compound & space group & functional & result & expt. \\
\hline
tetragonal InPS4 & I-4 & B3LYP & lattice constant a 5.943 Å; cell parameter along the c axis 9.294 Å & a = 5.59 Å (tetragonal) \\
Lu5Ge3 & P63/mcm & HSE06+D3 & lattice constant a 8.179 Å; cell parameter along the c axis 6.097 Å & a = 8.24, c = 6.17 Å (hexagonal) \\
PbCl2-type BaBr2 & - & B3LYP & lattice constant a 8.484 Å; b 5.161 Å; cell parameter along the c axis 10.206 Å & a = 8.276, b = 4.956, c = 9.919 Å (quoted from Brackett et al., on the paper's own axes) \\
hcp Dy & P63/mmc & revPBE & lattice constant a 3.661 Å; cell parameter along the c axis 5.685 Å & a = 3.59, c = 5.647 Å (hcp) \\